Calculated properties

| compound | symmetry | case | method | remark | result | experimental value |
|---|---|---|---|---|---|---|
| rhombohedral HfSnPtSe6 | R3 | - | r2SCAN+rVV10 | - | computed direct gap Eg,dir 1.371 eV | - |
| trigonal Cd5ZnSe6 | P31m | - | r2SCAN | - | computed direct gap Eg,dir 1.160 eV | - |
| tetragonal Na2ZnSiSe4 (100) | I-4 | 13.3 Å film | HSE06 | - | computed direct gap Eg,dir 3.282 eV | - |
| trigonal ordered Cd0.75Hg0.25Te | P3m1 | - | HSE06 | - | computed direct gap Eg,dir 0.933 eV | Cd0.75Hg0.25Te (alloy, F-43m): optical gap = 1.03 eV (film, electrodeposited, annealed at 300 C, optical absorption) |
| monoclinic Tl2HfSe3 | P2_1/m | 2D sheet, 1 layer | HSE06 | - | computed direct gap Eg,dir 1.456 eV; mh* (harmonic average over directions) 0.367 m_e | - |
| orthorhombic InGeI3 (110) | Cmcm | 12.4 Å film | HSE06 | doubtful: the cells may differ in a second way, such as a distortion that only some of them made, so their differences needn't come from the stated change | computed direct gap Eg,dir 2.429 eV | - |
| orthorhombic Cu2SiS3 (110) | Cmc2_1 | 16.3 Å film | HSE06 | - | computed direct gap Eg,dir 2.856 eV | bulk Cu2SiS3 (Cc): band gap = 2.56 eV (powder) |
| Pb3S2Br2 | - | film, in (001) orientation,, about 8 Å thick (on the ordered crystal's own axes), with Cl for the outermost Br | r2SCAN | - | computed direct gap Eg,dir 2.175 eV | - |
| orthorhombic AlB2PAs2 | Imm2 | - | PBEsol | - | computed direct gap Eg,dir 1.102 eV | - |
| ecandrewsite (ZnTiO3) | - | (10-11) face, 4.2 Å film | HSE06 | - | computed direct gap Eg,dir 4.886 eV | bulk ZnTiO3 (R-3): band gap = 3.1 eV |
| cubic LiO2 (001) | Pa-3 | 9.6 Å film | r2SCAN | - | computed direct gap Eg,dir 0.428 eV | - |
| Ca2RuH6 | Fm-3m | (111) surface, 16.4 Å film | HSE12s | - | computed direct gap Eg,dir 4.111 eV | - |